crystal	space group	case	functional	remark	result	expt.
trigonal Al4N3P	P3m1, #156	-	r2SCAN-L	-	mean atomic volume 12 Å³/atom	-
orthorhombic silver indium selenide (AgInSe)	Cmcm, #63	-	HSE06	-	calculated band gap 0.0 eV	-
tetragonal VSiW	I4mm, #107	-	PBEsol	-	electronic density of states near the Fermi level (within about 0.2 eV) 0.799 states/eV per atom; mean magnitude of the group velocity on the Fermi surface 3.662 10⁵ m/s; Voigt–Reuss–Hill shear modulus 100.6 GPa; VRH Young's modulus 264.8 GPa; single-crystal elastic constant C11 350.0 GPa; single-crystal elastic constant C12 173.6 GPa	-
orthorhombic calcium magnesium oxide (Ca2MgO3)	Immm, #71	under 3 GPa pressure	mBEEF	-	mean atomic volume 12 Å³/atom	-
monoclinic lead zinc selenide (Pb5ZnSe6)	C2/m, #12	-	LDA	doubtful: it includes the strain energy of another functional's geometry	E_f -0.5 eV atom⁻¹	-
rhombohedral lanthanum yttrium oxide (LaYO2)	R-3m, #166	-	PBEsol	-	mean atomic volume 20 Å³/atom	-
orthorhombic K2GeAs2	Ibam, #72	-	HSE06	-	mean atomic volume 31 Å³/atom	volume 30.58 Å³/atom (diffraction)
trigonal SrGaPO	P3m1, #156	-	HSE06	-	calculated direct band gap 2.983 eV	-
In4NAs2P	R3m	-	PBEsol	-	incompressibility 66 GPa	-
trigonal MgBe5S2Te4	P3m1, #156	-	CHGNet 0.3.0+D3(BJ) (machine-learned potential)	-	mean atomic volume 20 Å³/atom	-
SrMgTi2O6	Fm-3m	-	LDA+U	-	me* 0.38 mₑ	-
half-Heusler ScPdSb	-	+1.5% biaxial strain parallel to (001)	HSE12	-	calculated band gap 0.4 eV	unstrained ScPdSb (F-43m): band gap 0.23 eV
Mn2IrB2	Cmmm	-	PET-OMat-S (machine-learned potential)	-	incompressibility 203 GPa	-
hexagonal nickel indium antimonide (Ni2InSb)	P-6m2, #187	-	r²SCAN	-	mean atomic volume 17 Å³/atom	-
cubic Sn6SiO8	F-43m, #216	-	sX-LDA	-	calculated direct band gap 2.188 eV	-
orthorhombic ordered Hf0.25Zr0.25Ti0.5TaGe	Amm2, #38	under 16 GPa pressure	HSE06	-	calculated band gap 0.0 eV	-
tetragonal potassium sodium magnesium telluride (KNaMgTe2)	I-4m2, #119	-	PBEsol	-	me* 0.20 mₑ	-
WPd2In	P4/mmm	-	LDA	-	E_f -0.2 eV atom⁻¹	-
tetragonal intermetallic ZrTiZn	I4mm, #107	at the lattice parameters of ZrTiAg	PET-OMat-S (machine-learned potential)	-	min. optical phonon freq. at Γ (imag. as negative) 134.6 1/cm	-
Ca2Ag3	P-3m1	-	LDA	doubtful: it includes the strain energy of another functional's geometry	E_f -0.1 eV atom⁻¹	-
stannite Cu2CdSnS4	-	-	PBEsol	-	E_f -0.4 eV atom⁻¹	-
rhombohedral CsRbK2CuAs2	R3m, #160	-	HSE06	-	E_f -0.3 eV atom⁻¹	-
monoclinic Al5P2AsBi2	C2, #5	-	PBEsol	-	hole conductivity effective mass (directional harmonic mean) 0.220 mₑ; Voigt–Reuss–Hill shear modulus 33.80 GPa; VRH Young's modulus 86.13 GPa; polycrystalline Poisson's ratio ν (Hill average) 0.274; vL (polycrystal) 4.855 km s⁻¹	-
Li2BaSnO4	I-42m	-	PBEsol	without LO-TO splitting	ω_max(Γ) 618 1/cm	-